Calculated properties

GGA-PBEsol gives a 2D form of PdTaNbS6 a density of states within about 0.2 eV of the Fermi energy of 0.154 states/eV per atom. vdW-DF gives Mn3CoNi4 [Cmmm] a net magnetization of 1.83 Bohr magnetons per atom. SCAN predicts that W3Re [Immm] has a density of states within about 0.2 eV of the Fermi energy of 0.582 states/eV per atom and a Fermi-surface average of v_F of 6.712 10⁵ m/s. revPBE predicts that BaPbZr2O6 [P4/mmm] has a calculated electronic band gap of 3.28 eV. SCAN predicts that Al2NP [P3m1] has a heat of formation of -0.86 eV atom⁻¹. PET-OMAD-S (machine-learned potential) predicts that Hg2BeS2Se [I-4m2] has a V/N of 22.0 Å³ per atom. EAM (force field) gives Ni3Fe [Pmmn] a relative total energy (R-3m phase taken as zero) of -27.17 meV/atom. MACE-MPA-0 (machine-learned potential) predicts that Fe4Pt5Ni7 [P-4m2] (remark: without LO-TO splitting) has a highest-frequency Γ mode without LO–TO splitting of 243 1/cm. PW91 predicts that LiTaO3 [Pm-3m] has a V/N of 12.3 Å³ per atom. In experiments on LiTaO3 (R3c), the volume is 10.57 Å³/atom (293 K, diffraction). GGA-PBEsol gives a sheet of WSSe (-0.8% biaxial strain in its plane) (remark: doubtful) an ionization potential of 5.76 eV. MACE-MPA-0 (machine-learned potential) predicts that VGa2 [P6422] has a V/N of 15.0 Å³ per atom. LAK gives AuSn8Sb [C222] (at 8 GPa) a density of states within about 0.2 eV of the Fermi energy of 0.472 states/eV per atom.